Calculated properties

formula & symmetry & functional & result & observed \\
\hline
LiNbO3-type MgSiO$_{3}$ & - & rigid-ion Morse (force field) & elastic modulus C$_{44}$ 77.20 GPa; Poisson's ratio from the Hill-averaged bulk and shear moduli 0.305; longitudinal sound speed in the polycrystalline material 9.418 km s⁻¹; polycrystalline transverse sound velocity 4.987 km s⁻¹; θ$_{D}$ from the mean sound velocity 801.0 K & MgSiO3 (Pnma): longitudinal speed of sound = 11.03 km/s (isotropic average of Brillouin elastic constants); MgSiO3 (enstatite, Pbca): Debye temperature = 731 K (298 K, from elastic constants, from room-temperature elastic moduli); MgSiO3 (orthorhombic): Poisson's ratio = 0.216 (single crystal, 298 K, Hill average from single-crystal elastic constants, Brillouin scattering); MgSiO3 (perovskite, Pnma): transverse speed of sound = 6.69 km/s (298 K) \\
Si9C & R3m & PET-MAD-S 1.6 (machine-learned potential) & elastic modulus C$_{44}$ 58.72 GPa & - \\
Li$_{2}$TaNbO$_{6}$ & R3, rhombohedral & r²SCAN & elastic modulus C$_{44}$ 75.52 GPa; Poisson's ratio from the Hill-averaged bulk and shear moduli 0.238; longitudinal sound speed in the polycrystalline material 6.179 km s⁻¹; polycrystalline transverse sound velocity 3.624 km s⁻¹; θ$_{D}$ from the mean sound velocity 545.5 K & - \\
Pb4SnS2Te3 & R-3m & MACE-MPA-0 (machine-learned potential) & elastic modulus C$_{44}$ 31.80 GPa; Poisson's ratio from the Hill-averaged bulk and shear moduli 0.282; longitudinal sound speed in the polycrystalline material 3.081 km s⁻¹; polycrystalline transverse sound velocity 1.697 km s⁻¹; θ$_{D}$ from the mean sound velocity 178.4 K & - \\
MnVCS & P3m1, trigonal & PET-OMat-S (machine-learned potential) & elastic modulus C$_{44}$ 55.66 GPa; Poisson's ratio from the Hill-averaged bulk and shear moduli 0.292 & - \\
GaBP2 & P3m1 & MACE-MPA-0 (machine-learned potential) & elastic modulus C$_{44}$ 45.62 GPa; Poisson's ratio from the Hill-averaged bulk and shear moduli 0.288; hardness (Vickers, empirical estimate) 6.974 GPa; longitudinal sound speed in the polycrystalline material 6.420 km s⁻¹; polycrystalline transverse sound velocity 3.504 km s⁻¹; θ$_{D}$ from the mean sound velocity 464.4 K & - \\
FeNiHf$_{2}$O$_{6}$ & R3, rhombohedral & CHGNet 0.3.0 (machine-learned potential) & elastic modulus C$_{44}$ 42.55 GPa; maximum phonon frequency at Γ (simulation cell) 599.2 cm^-1; Poisson's ratio from the Hill-averaged bulk and shear moduli 0.339; longitudinal sound speed in the polycrystalline material 4.877 km s⁻¹; polycrystalline transverse sound velocity 2.408 km s⁻¹; θ$_{D}$ from the mean sound velocity 353.7 K & - \\
Li$_{2}$AuP & P6$_{3}$/mmc, hexagonal & PET-OMat-S (machine-learned potential) & elastic modulus C$_{44}$ 21.08 GPa & - \\
ScHf$_{4}$N$_{5}$ & I4/m, tetragonal & MACE-MPA-0 (machine-learned potential) & elastic modulus C$_{44}$ 135.8 GPa; Poisson's ratio from the Hill-averaged bulk and shear moduli 0.266; longitudinal sound speed in the polycrystalline material 6.299 km s⁻¹; polycrystalline transverse sound velocity 3.557 km s⁻¹; θ$_{D}$ from the mean sound velocity 520.7 K & - \\
Bi$_{2}$Se$_{3}$ & C2/m, monoclinic & SevenNet-l3i5+D3(BJ) (machine-learned potential) & elastic modulus C$_{44}$ 18.39 GPa & - \\
Mg$_{2}$AsI & R3m, rhombohedral & PET-OMAD-S (machine-learned potential) & elastic modulus C$_{44}$ 5.56 GPa & - \\
ZnInGaTe$_{4}$ & I$\bar{4}$, tetragonal & PET-OMAD-S (machine-learned potential) & elastic modulus C$_{44}$ 22.07 GPa; maximum phonon frequency at Γ (simulation cell) 207.1 cm^-1; enthalpy of mixing ΔH$_{mix}$ from the I$\bar{4}$ end members ZnIn$_{2}$Te$_{4}$ and ZnGa$_{2}$Te$_{4}$ 0.115 meV/atom; Poisson's ratio from the Hill-averaged bulk and shear moduli 0.270; longitudinal sound speed in the polycrystalline material 3.249 km s⁻¹; polycrystalline transverse sound velocity 1.825 km s⁻¹ & - \\
HfZrCO & R3m & MACE-MPA-0 (machine-learned potential) & elastic modulus C$_{44}$ 90.14 GPa; Poisson's ratio from the Hill-averaged bulk and shear moduli 0.291; longitudinal sound speed in the polycrystalline material 5.981 km s⁻¹; polycrystalline transverse sound velocity 3.244 km s⁻¹; θ$_{D}$ from the mean sound velocity 464.8 K & - \\
ordered InAs$_{0.8}$Sb$_{0.2}$ & I$\bar{4}$m2, tetragonal & PBEsol & elastic modulus C$_{44}$ 31.94 GPa; Poisson's ratio from the Hill-averaged bulk and shear moduli 0.298; hardness (Vickers, empirical estimate) 3.695 GPa; longitudinal sound speed in the polycrystalline material 3.896 km s⁻¹; polycrystalline transverse sound velocity 2.089 km s⁻¹; θ$_{D}$ from the mean sound velocity 224.8 K & - \\
ordered Ge$_{0.9}$Si$_{0.1}$ & R3m, rhombohedral & PET-OMat-S (machine-learned potential) & elastic modulus C$_{44}$ 39.64 GPa & - \\
InGa3Al2N6 & P3m1 & MACE-MPA-0 (machine-learned potential) & elastic modulus C$_{44}$ 72.09 GPa; Poisson's ratio from the Hill-averaged bulk and shear moduli 0.258; hardness (Vickers, empirical estimate) 13.75 GPa & - \\